According to DFT (PBE), Li$_{2}$Zn$_{2}$PAs (R3m) ((0001) biaxial strain, ε = +1.2%) has an atomic volume of 17.1 Å^3/atom.

According to PBE+D3, AuSbS$_{2}$ (C2/m) (pressure: 1.5 GPa) has an atomic volume of 20.8 Å^3/atom.

At the PBE+U level, Sr$_{4}$V$_{6}$O$_{13}$ (I$\bar{4}$3m) shows an atomic volume of 19.0 Å^3/atom.

According to MACE-MPA-0 (machine-learned potential), ThSi (Pm$\bar{3}$m) has an atomic volume of 24.2 Å^3/atom. Experimentally, ThSi (Pnma) has a volume of 24.08 Å³/atom (diffraction).